Crystal	Space group	Case	Theory	Result	observed
monoclinic ordered Sn<sub>0.125</sub>Ge<sub>0.875</sub>Se	Cm	biaxially strained by +2.4% in the (001) plane	PBE0@PBE	theoretical VBM–CBM gap 2.23 eV	-
trigonal Al<sub>2</sub>Ga<sub>3</sub>InAs<sub>6</sub>	P3m1	+1% (11-20) biaxial strain, out-of-plane dimension fixed	PBEsol	theoretical E<sub>g</sub>^dir 0.149 eV	-
orthorhombic Cu<sub>3</sub>Na<sub>3</sub>NAs	Pmmm	-	PBE	DOS near E<sub>F</sub> (about ±0.2 eV) 0.219 states/eV per atom	-
PtSnSe<sub>2</sub>S<sub>2</sub>	-	sheet, strained +4.5% along both in-plane axes	PBEsol	E<sub>strain</sub> 43.86 meV per atom; mean in-plane 2D stress (positive = tensile) 3.707 N/m	-
monoclinic AsAl<sub>2</sub>BN<sub>4</sub>	Cm	under 6 GPa	r²SCAN	V/N 9.3 Å³/atom	-
γ-Ge<sub>3</sub>N<sub>4</sub>	Fd-3m	-	HSE06@PBE	theoretical VBM–CBM gap 3.35 eV	-
C5Si	P3m1	+0.75% biaxial strain in the (0001) plane	non-SCC DFTB+LJ (tight binding)	electron band mass 0.57 mₑ	-
rhombohedral SnZn<sub>2</sub>GeO<sub>6</sub>	R3	-	PBE	V/N 11.2 Å³/atom	-
Al4SbPAs2	Pm	-3% biaxial strain in the (001) plane	HSE06@PBE	theoretical E<sub>g</sub>^dir 0.962 eV	-
MoTe<sub>2</sub>	-	sheet, strained +1.2% along both in-plane axes	PBE	mean distance to the closest neighbouring atom 2.738 Å; thickness between the outermost atoms 3.582 Å; d<sub>min</sub>(Te–first shell) 2.738 Å; maximum first-shell bond length around tellurium 2.738 Å	-
rhombohedral PbMn<sub>2</sub>LaO<sub>6</sub>	R32	-	PBE+U	length of lattice vector a 5.594 Å; cell length c 13.48 Å	-
orthorhombic AlSc<sub>2</sub>N<sub>3</sub>	Immm	[001]–[100] shear strain: +4.5%	PBEsol	E<sub>strain</sub> 8.288 meV per atom; shearing stress 5.759 GPa	-
orthorhombic Al<sub>2</sub>TaTi	Amm2	biaxially strained by -1% in the (010) plane	PET-MAD-S 1.6 (machine-learned potential)	E<sub>strain</sub> 2.855 meV per atom; average of the two in-plane principal stresses (tension taken as positive) -2.803 GPa	-
GaTe	-	sheet, on the lattice of GaSe	HSE06	E<sub>vac</sub> − E<sub>CBM</sub> 3.29 eV	-
tetragonal YSi<sub>2</sub>NbO<sub>8</sub>	I-4m2	-	HSEsol	theoretical E<sub>g</sub>^dir 4.310 eV	-
TaGa3	I4/mmm	+2% biaxial strain in the (001) plane	PBE	V/N 16.6 Å³/atom	unstrained TaGa3 (I4/mmm): volume 16.05 Å³/atom (diffraction)